Formula & Symmetry & Case & lab value & Functional & Result \\
\hline
Sr2RuO4 & Pbam & - & Sr2RuO4 (K2NiF4 type, I4/mmm): density = 5.911 g/cm³ & r2SCAN meta-GGA & density 5.75 g/cm³; energy above competing phases 83 meV/atom; cohesive energy 5.31 eV/atom \\
ZnBeAlSi2N5 & P1 & - & - & r2SCAN meta-GGA & density 3.96 g/cm³; cohesive energy 5.45 eV/atom \\
hexagonal Sm$_2$O$_3$ & P-3m1 & (0001) facet & - & r2SCAN meta-GGA & surface energy 1.0 J/m² \\
hexagonal Ga$_2$Be$_3$Si$_6$O$_{18}$ & P6/mcc & - & - & r2SCAN meta-GGA & energy of formation -2.9 eV per atom \\
orthorhombic VTaO$_5$ & Pnma & - & - & r2SCAN meta-GGA & shear modulus 48 GPa; Young's modulus 127 GPa \\
FeTiN2 & Pmma & - & - & r2SCAN meta-GGA & largest atomic moment 3.19 μB; magnetisation 0.00 T; size of the spin polarisation at Fermi level 0.00 %; lead of parallel spins over the best other order -76 meV per magnetic atom \\
PbNiO3 & R3c & - & - & r2SCAN+U & mean linear thermal expansion at 300 K in the full quasi-harmonic approximation by r2SCAN+U 7.9 10⁻⁶/K; share of the positive part of the expansion at 300 K that modes with a negative Grüneisen parameter cancel, by r2SCAN+U 0.00 % \\
rhombohedral Hg$_3$B$_2$F$_{12}$ & R-3 & start: r²SCAN & - & GW (G0W0 from r2SCAN) & calculated band gap 5.0 eV \\
orthorhombic Pd$_2$Sr$_3$O$_5$ & Immm & interstitial H & - & r2SCAN, against HSE06's band edges & formation energy of interstitial H⁺ at the valence-band top -0.95 eV \\
tetragonal TaAlCaSrO$_6$ & I-4 & ion: Mn2+, site: Ca & - & a hybrid's calculation of manganese's light (HSE06 ΔSCF on r2SCAN+U's structure, scaled to measurement) & energy of Mn²⁺'s emission 1.84 eV \\
orthorhombic NbTi$_5$BaCsSb$_8$ & Fmm2 & - & - & r2SCAN+rVV10 & net moment 0.0 μB per atom \\
C11b NbSi$_2$ & I4/mmm & (101) facet & - & r2SCAN meta-GGA & surface energy 2.0 J/m² \\